r2SCAN meta-GGA gives MgRuGa [No. 38] a density of states within about 0.2 eV of the Fermi level of 0.339 states/eV per atom.
r2SCAN meta-GGA predicts that In₂GeS₄ [No. 119] (at 4 GPa) has a lattice constant a of 5.294 Å, a lattice constant c of 10.19 Å, a density of 5.005 g/cm³, a mean distance to the nearest neighbour of 2.544 Å, a shortest distance from Ge to its first shell of neighbours of 2.550 Å and a longest distance from Ge to its first shell of neighbours of 2.647 Å.
TASK gives Al₃SiCP₂N [No. 6] (Pm ordered phase, 46% dissimilar pairs) a calculated band gap of 0.71 eV.
HSE06@PBE predicts that CaInBr₃ [No. 62] has a calculated smallest direct gap of 3.593 eV.
HSE06 hybrid DFT gives InGa₂Al₃As₆ [No. 156] (+1.6% axial strain along [112̄0] at fixed cross-section) a mean electron mass of 0.17 electron masses.
MACE-MPA-0 (machine-learned potential) predicts that KGeO [No. 139] has a volume of 23.2 Å³ per atom.
DFT (PBEsol) gives MgInAsSe [No. 160] a bulk modulus of 51 GPa.
RPA@r2SCAN predicts that HfZrNb2N4 [P3m1] (remark: doubtful: it includes the strain energy of another functional's geometry) has an energy of formation of -0.97 eV per atom.
optB88-vdW predicts that Ag₂SiSeTe₂ [No. 36] (-0.8% biaxial strain parallel to (100)) has a calculated band gap of 0.37 eV.
MACE-MPA-0 (machine-learned potential) gives Rh3Pd [Imm2] an energy of formation of 0.11 eV per atom.
HSE06 hybrid DFT predicts that GaB5P6 [P3m1] (+1.5% biaxial strain in the (10-10) plane) has a calculated band gap of 0.00 eV.
WC predicts that Sn₈GePb₇ [No. 81] (-0.8% biaxial strain parallel to (110)) has a density of states within about 0.4 eV of the Fermi level of 0.194 states/eV per atom.
mBJ gives PbSi₆CGe₆ [No. 8] (+1% biaxial strain parallel to (001)) a calculated band gap of 0.00 eV.
MACE-MPA-0 (machine-learned potential) predicts that double perovskite Ba₂CdWO₆ [No. 225] (remark: without LO-TO splitting) has a top optical phonon of 805 cm⁻¹. Experimentally, it has a highest zone-centre phonon of 845 cm⁻¹ (powder, Raman).
r2SCAN+D3(BJ) predicts that NbW3Se7Te [P3m1] has a volume of 21.5 Å³ per atom.
SOGGA predicts that FeRuPtAu₅ [No. 25] has a net moment of 0.53 μB per atom.
DFT (PBEsol) gives FrAgCu2S2 [C2/m] an energy of formation of -0.46 eV per atom.
MS-B86bl predicts that Mg₂PbHg₉S₆Te₆ [No. 8] has a calculated band gap of 0.00 eV.
TASK predicts that PbS₃ [No. 11] (at 3 GPa) has a calculated smallest direct gap of 0.326 eV.
PET-OMat-S (machine-learned potential) gives CoCuAl₂ [No. 123] an elastic constant C44 of 111.3 GPa, a Poisson's ratio (Hill average) of 0.296, a longitudinal speed of sound in a polycrystal of 6.230 km/s, a transverse speed of sound in a polycrystal of 3.356 km/s and an elastic Debye temperature of 481.3 K.
MACE-MPA-0 (machine-learned potential) predicts that Sn3Ge2Si7 [P3m1] (-1% biaxial strain in the (11-20) plane) has an energy relative to the unstrained cell of 1.964 meV/atom and a mean in-plane stress, positive in tension of -1.290 GPa.
DFT-LDA gives PbNiBiF [No. 129] (-0.75% [001] uniaxial strain) (remark: doubtful: the k-mesh, or the interpolation on it, may be too coarse) a density of states within about 0.2 eV of the Fermi level of 0.652 states/eV per atom.
rev-vdW-DF2 gives NbMo₃Se₇Te [No. 156] an energy of formation of -0.66 eV per atom.
r2SCAN meta-GGA gives Hf2Ni3CuAl2 [P3m1] (at 6 GPa) a density of states within about 0.2 eV of the Fermi level of 0.365 states/eV per atom.
HSE06 hybrid DFT predicts that Ti3HfCN3 [P4/mmm] has an energy of formation of -1.60 eV per atom.
DFT (PBEsol) gives CuO [No. 131] (+0.75% biaxial strain parallel to (110)) a density of states within about 0.2 eV of the Fermi level of 0.553 states/eV per atom, a mean Fermi velocity of 3.025 10⁵ m/s, an energy relative to the unstrained cell of 0.479 meV/atom and a mean in-plane stress, positive in tension of 1.006 GPa.
r2SCAN meta-GGA gives CoPt₂Ni₅ [No. 139] (+1.5% [001] uniaxial strain) a density of states within about 0.2 eV of the Fermi level of 1.022 states/eV per atom, a spin polarisation near the Fermi level of -65.92 % and a largest spin moment on one atom of 2.109 μB.
HSE06 hybrid DFT gives Nb₃CrAl₂Si₂ [No. 156] an energy of formation of 0.03 eV per atom.
DFT-LDA predicts that AgAl₂Te₄ [No. 111] has an energy of formation of -0.30 eV per atom.
r2SCAN meta-GGA gives Ta₃WB₃ [No. 160] a density of states within about 0.2 eV of the Fermi level of 0.392 states/eV per atom.
HSE06+D3 gives Zn3SiS2F6 [P-3m1] a calculated smallest direct gap of 4.844 eV.
DFT (PBEsol) gives As₄GeS₈ [No. 216] (at 4.5 GPa) a calculated smallest direct gap of 1.371 eV.